First-principles data

| Formula | Symmetry | Case | Theory | Remark | Result | observed |
|---|---|---|---|---|---|---|
| Fe5S4 | I4/m, No. 87 | - | r2SCAN | - | volume 15.3 Å³/atom | - |
| RbLi2Sb | R-3m, No. 166 | - | PBEsol+D3(BJ) | - | energy of formation -0.57 eV/atom | - |
| Sc3CoNiPt | I4/mmm, No. 139 | - | PBEsol | - | density of states within about 0.4 eV of the Fermi level 0.628 states/eV per atom; spin polarisation near the Fermi level 1.45 %; highest zone-centre vibration of the computed cell 291.9 cm⁻¹; largest spin moment on one atom 0.587 μB; energy of mixing from Sc3CoNi2 and Sc3CoPt2 in the P4/mmm structure -10.73 meV/atom | - |
| MgHgGe2P4 | I-4, No. 82 | - | PBEsol | - | mean electron mass 0.10 m_e | - |
| ZnVF6 | R-3m, No. 166 | - | r2SCAN-L | - | volume 10.8 Å³/atom | - |
| NbMoNi4Si6 | Pm, No. 6 | - | PBEsol | doubtful: it relaxed to a cell whose proportions differ from the given one's by over 8% | volume 13.7 Å³/atom | - |
| YGa4BN6 | P3m1, No. 156 | - | SevenNet-l3i5 (machine-learned potential) | - | volume 11.7 Å³/atom | - |
| K2AlTlTe4 | I-42m, No. 121 | - | r2SCAN | - | energy of formation -0.81 eV/atom | - |
| ScSeF | C2/m | - | MACE-MPA-0+D3(BJ) (machine-learned potential) | - | volume 17.9 Å³/atom | - |
| AgRhSnS4 | Imma, No. 74 | - | PBEsol | - | hole mass (harmonic mean over directions) 0.738 m_e; shear modulus (Hill average) 33.97 GPa; Young's modulus (Hill average) 90.55 GPa; Poisson's ratio (Hill average) 0.333; longitudinal speed of sound in a polycrystal 4.970 km/s | - |
| Ga4S4TeSe | Imm2, No. 44 | - | SOGGA | - | computed band gap 2.06 eV | - |
| Li3TaO4 | C2/m | -3% biaxial strain in the (001) plane | HSE06 | - | computed smallest direct gap 3.771 eV | unstrained Li3TaO4 (alloy, Fm-3m): smallest direct gap = 4.95 eV (diffuse reflectance) |
| Y2AuAg | Fm-3m, No. 225 | - | optPBE-vdW | - | density of states within about 0.2 eV of the Fermi level 0.628 states/eV per atom; mean Fermi velocity 4.290 10⁵ m/s | - |
| 4H-SnS2 | P63mc, No. 186 | shear strain of +1.5% between the [1-100] and [11-20] directions | PET-OMat-S+D3(BJ) (machine-learned potential) | - | energy relative to the unstrained cell 0.762 meV/atom; shear stress 0.718 GPa | - |
| NaCuC2 | P4/mmm, No. 123 | - | SevenNet-l3i5 (machine-learned potential) | - | volume 17.3 Å³/atom | - |
| NbCo2Zn | Fm-3m | - | r2SCAN | - | volume 12.7 Å³/atom | - |